A nanosheet of ScGe2SbS5 (-2% in-plane biaxial strain) was studied in HSE06 hybrid DFT, where its calculated lowest direct band-gap energy E_dir equals 1.177 eV.

LaLuSc2O6 (P-3m1) was studied in r2SCAN meta-GGA, where its calculated lowest direct band-gap energy E_dir equals 3.536 eV.

Within optB88-vdW, a nanosheet of ordered InSe0.5S0.5 is found to have a calculated lowest direct band-gap energy E_dir of 1.619 eV.

Within HSE06 hybrid DFT, BaCl2 (Pnma) ((100) in-plane biaxial strain of -1.5%) is found to have a calculated lowest direct band-gap energy E_dir of 6.158 eV.

cubic perovskite AgTaO3 was studied in DFT (PBEsol), where its calculated lowest direct band-gap energy E_dir equals 2.147 eV.

K3NaSe2O6 (P-3) was studied in MS2, where its calculated lowest direct band-gap energy E_dir equals 4.969 eV.

Within DFT (PBE), a sheet of BaGeO2 (on the lattice of PbGeO2) is found to have a calculated lowest direct band-gap energy E_dir of 2.259 eV.

WMo3S6Se2 (Pm) was studied in GW (G0W0@PBE), where its calculated lowest direct band-gap energy E_dir equals 1.906 eV.

Ge2Bi2Te5 (Cm) (under uniaxial strain of -3% in the [010] direction, other dimensions fixed) was studied in HSE06@PBE, where its calculated lowest direct band-gap energy E_dir equals 0.792 eV.

Experimentally, unstrained Cu3AsS4 (Pmn21) has a smallest direct gap of 1.44 eV (optical and photocurrent spectra). Cu3AsS4 (Pmn21) ((001) in-plane biaxial strain of +1.6%) was studied in PBEsol0, where its calculated lowest direct band-gap energy E_dir equals 1.604 eV.

Within PBE0, HfZr2TiO8 (I-42m) is found to have a calculated lowest direct band-gap energy E_dir of 6.033 eV.

CuAu-ordered Ga0.5Al0.5N (uniaxial strain ε = -2% along [001]) was studied in GW (G0W0@PBE), where its calculated lowest direct band-gap energy E_dir equals 4.396 eV.

Measurements on BN (hexagonal (h-BN), P63/mmc) find a smallest direct gap of 6.4 eV (film, 300 K, photocurrent spectroscopy). c-BN was studied in DFT (PBEsol), where its calculated lowest direct band-gap energy E_dir equals 8.807 eV.

Within DFT (PBEsol), MgCdTe2 (Cm) is found to have a calculated lowest direct band-gap energy E_dir of 1.409 eV.

When unstrained CaLa2S4 (Th3P4 type, I-43d) is measured, the band gap is 2.7 eV (powder). CaLa2S4 (I-42d) ((001) in-plane biaxial strain of -2%) was studied in DFT (PBEsol), where its calculated lowest direct band-gap energy E_dir equals 1.849 eV.

In the lab, InGaZnO4 (R-3m) shows a band gap of 3.27 eV (powder, optical gap). Within DFT-LDA, InGaZnO4 (R3m) is found to have a calculated lowest direct band-gap energy E_dir of 1.295 eV.

Cu3AgBr4 (P-43m) was studied in HSE06 hybrid DFT, where its calculated lowest direct band-gap energy E_dir equals 2.086 eV.

Within PBE0, NbOCl3 (P42/mnm) ((001) in-plane biaxial strain of -2.4%) is found to have a calculated lowest direct band-gap energy E_dir of 4.480 eV.

Cu2GaAlO4 (P-3m1) ((10-10) in-plane biaxial strain of +3.6%) was studied in GW (G0W0@PBE), where its calculated lowest direct band-gap energy E_dir equals 3.014 eV.

Within PBE0@PBE, ordered Si0.5Ge0.5 (Cc) is found to have a calculated lowest direct band-gap energy E_dir of 1.736 eV.

Measurements on GaP0.2As0.8 (alloy, F-43m) find a band gap of 1.67 eV (polycrystal, 1e+17 carriers per cm³, 300 K, direct, electroreflectance). ordered GaP0.2As0.8 (R3m) ((0001) biaxial strain, ε_∥ = +2%, ε_⊥ = 0) was studied in DFT (PBE) (remark: doubtful: the gap is so narrow that the bands may be crossed or inverted), where its calculated lowest direct band-gap energy E_dir equals 0.124 eV.

Within DFT (PBE), a nanosheet of ScSb3Se4Te2 is found to have a calculated lowest direct band-gap energy E_dir of 1.165 eV.

Within DFT-LDA, MoSTe (R3m) (uniaxial strain ε = +1% along [1-100]) is found to have a calculated lowest direct band-gap energy E_dir of 1.377 eV.

Pb3SeO6 (Cmcm) was studied in LAK, where its calculated lowest direct band-gap energy E_dir equals 2.221 eV.

AlBN2 (P3m1) was studied in GW (G0W0@PBEsol), where its calculated lowest direct band-gap energy E_dir equals 3.874 eV.

Within HSE06@PBE, InAlGaN3 (Cm) is found to have a calculated lowest direct band-gap energy E_dir of 2.274 eV.

Within HSE06 hybrid DFT, YSc2N3 (Cmcm) (remark: doubtful: the step to a band edge, which was taken from another method's bands, may not hold here) is found to have a calculated lowest direct band-gap energy E_dir of 1.068 eV.

Within rev-vdW-DF2, Ga2Al2SbAs3 (P-4m2) is found to have a calculated lowest direct band-gap energy E_dir of 0.495 eV.

Mo4S6SeTe (Pm) (at 4 GPa) was studied in HSE06@PBE, where its calculated lowest direct band-gap energy E_dir equals 1.543 eV.

In3AlN4 (Pm) (+3% biaxial strain in the (001) plane, other dimensions held) was studied in PBEsol+D3(BJ), where its calculated lowest direct band-gap energy E_dir equals 0.261 eV.

Sn2ZrS3Se3 (P3m1) was studied in PBE+D3(BJ), where its calculated lowest direct band-gap energy E_dir equals 0.861 eV.

Experiment gives AlN (F-43m) a smallest direct gap of 5.93 eV (film, spectroscopic ellipsometry). B1 AlN (10 GPa) was studied in GW (G0W0@PBE), where its calculated lowest direct band-gap energy E_dir equals 7.623 eV.